When chalcopyrite CuBS2 ((100) plane strained biaxially by +2.25%, remaining dimensions unchanged) is calculated with r2SCAN meta-GGA, the ε(0) is 9.4. When α′-Ag3In (Pm-3m) (ε_[111] = +1%, uniaxial) is calculated with HISS (remark: doubtful: the k-mesh, or the interpolation on it, may be too coarse), the mean atomic volume is 18.7 Å^3/atom. As measured, unstrained Ag3In (Pm-3m) has a volume of 17.79 Å³/atom (diffraction). When BeCdSeTe (Pmm2) is calculated with HSE06 hybrid DFT, the cell parameter a is 4.044 Å, the b-axis lattice constant is 4.132 Å, the unit-cell edge length c is 6.060 Å, the D_calc is 5.379 g/cm^3, the average distance from each atom to its closest neighbor is 2.441 Å and the distance from tellurium to the closest atom in its first coordination shell is 2.458 Å. When Cu2AlBS4 (I-4) is calculated with DD-r²SCANH, the theoretical lowest direct bandgap is 3.171 eV. We ran BEEF-vdW on SnGeSeTe (R3m) (-1.5% (0001) biaxial strain) and found that its energy relative to the unstrained structure is 2.711 meV/atom and its average in-plane stress (tensile positive) is -0.944 GPa. We ran HISS+SOC on ScCu5 (P6/mmm) and found that its near-Fermi-level density of states (DOS, window half-width ≈ 0.2 eV) is 0.413 states/eV per atom. When Fr2Ga2Sb2O (C2/m) is calculated with HSE06 hybrid DFT, the mean Sb-site bond distance (CN = 3) is 2.752 Å. We ran rVV10 on ZnC2N2S2 (C2/m) and found that its G_Hill is 10.72 GPa, its Young's modulus (Voigt–Reuss–Hill average) is 28.05 GPa and its Poisson's ratio from the Hill-averaged bulk and shear moduli is 0.309.